Computed values

compound; symmetry; system; functional; remark; result; expt.
MnSn4; Im-3m; -; r2SCAN; -; "elastic constant C44 26.17 GPa; largest spin moment on one atom 3.753 μB; Poisson's ratio (Hill average) 0.286; longitudinal speed of sound in a polycrystal 3.627 km/s; transverse speed of sound in a polycrystal 1.986 km/s; elastic Debye temperature 222.8 K"; -
Heusler MnCo2Ge; -; (001) in-plane biaxial strain of -1.5%; HSE06; -; "density of states within about 0.2 eV of the Fermi level 0.397 states/eV per atom; spin polarisation near the Fermi level -15.44 %; largest spin moment on one atom 3.613 μB; energy relative to the unstrained cell 3.525 meV/atom; mean in-plane stress, positive in tension -3.587 GPa"; unstrained MnCo2Ge (Fm-3m): ordered moment 3.25 μB (for Mn, XMCD)
ordered GaP0.5Sb0.5; R3m, No. 160; -; r2SCAN; -; "lattice constant a 4.097 Å; lattice constant c 20.15 Å; density 4.968 g/cm³; mean distance to the nearest neighbour 2.438 Å; shortest distance from Sb to its first shell of neighbours 2.570 Å; longest distance from Sb to its first shell of neighbours 2.649 Å"; -
half-Heusler LiCdSb; -; -; WC; -; calculated smallest direct gap 0.166 eV; -
WTaCu2; P-6m2, No. 187; -; r2SCAN; -; calculated band gap 0.00 eV; -
CdHfSb; P4/nmm, No. 129; keeping the ZnHfSb lattice; PBEsol; -; density of states within about 0.2 eV of the Fermi level 0.358 states/eV per atom; -
Ir2CoNi; C2/m; +1.5% uniaxial strain along [100]; N12; -; volume 12.6 Å³ per atom; -
V2C; R-3m, No. 166; -; PET-OMAD-S (machine-learned potential); -; volume 10.7 Å³ per atom; V2C (Pbcn): volume 10.99 Å³/atom (diffraction)
ZrTiZn; I4mm, No. 107; -; HSE06; -; elastic Debye temperature 396.9 K; -
YAlWO6; P312; -; PET-MAD-S 1.6 (machine-learned potential); -; volume 11.7 Å³ per atom; -
PtNb2S4Se2; C2/m; -; HSE06+D3(BJ); -; volume 18.7 Å³ per atom; -
AgBSe2; I-42d, No. 122; -; HSE06; -; calculated band gap 2.65 eV; -
CsRbPdH4; Pmmm; -; HSE06; -; calculated band gap 2.91 eV; -
Heusler TiNi2In; -; -; PET-OMat-S (machine-learned potential); -; volume 14.3 Å³ per atom; -
MoPd2Ir; Cmcm, No. 63; -; HSEsol; -; bulk modulus 289 GPa; -
VAuGa2; P4/mmm; -; PBEsol; -; volume 14.9 Å³ per atom; -
CaMg2P2O8; R-3, No. 148; -; HSE06+BSE; -; "binding energy of the lowest direct exciton 0.799 eV; energy of the lowest bright exciton 6.590 eV; refractive index at 589 nm with excitons 1.745"; -
MnAlSi; I4/mmm; -; HSE12s; -; calculated band gap 0.00 eV; -
Pd8Zn; I4/mmm, No. 139; -; PET-MAD-S 1.6 (machine-learned potential); -; formation energy -0.17 eV per atom; -
Y2RhCdAl4; Amm2, No. 38; -; PBEsol; -; "lowest optical phonon at the zone centre (negative if imaginary) 101.6 cm⁻¹; electron-phonon coupling constant λ 0.300; electrons' mean free path at 300 K 7.246 nm"; -
CN; Pnnm, No. 58; -; PBEsol+D3; -; volume 6.1 Å³ per atom; -
ordered Zn0.5Cd0.5At2; I-4, No. 82; (1,1) superlattice; r2SCAN; -; static dielectric constant 7.3; -
ordered Cd0.25Hg0.25Zn0.5Te0.5Se0.5; P2, No. 3; -; AM05; -; calculated band gap 0.22 eV; -
NbBSe; R-3m, No. 166; -; LDA; -; volume 14.5 Å³ per atom; -
NiAs-type NbS; P63/mmc; +1.5% biaxial strain in the (10-10) plane; r2SCAN; without LO-TO splitting; highest zone-center phonon 364 cm⁻¹; -
FeGa2; Pmmm, No. 47; -; HSE06; -; "longitudinal speed of sound in a polycrystal 4.523 km/s; transverse speed of sound in a polycrystal 2.631 km/s; elastic Debye temperature 341.3 K"; -
chalcopyrite CuBSe2; I-42d, No. 122; (001) in-plane biaxial strain of +1.5%; PBEsol; -; calculated smallest direct gap 1.229 eV; -
TaPtCoAl; P4mm, No. 99; -; r2SCAN; -; "resistivity times mean free path, ρλ (in the basal plane) 12.15 10⁻¹⁶ Ω m²; resistivity times mean free path, ρλ (along c) 18.05 10⁻¹⁶ Ω m²"; -
Rb2P2SO5; Imm2, No. 44; -; PBEsol; -; calculated band gap 3.97 eV; -
MnGaSi; I4/mmm, No. 139; -; optB86b-vdW; -; formation energy -0.25 eV per atom; -
Hf4GaSi; I422; -; WC; -; density of states within about 0.2 eV of the Fermi level 0.727 states/eV per atom; -
Pb2SnSTe2; P3m1, No. 156; (0001) in-plane biaxial strain of -0.8%; r2SCAN+rVV10; -; calculated smallest direct gap 0.510 eV; -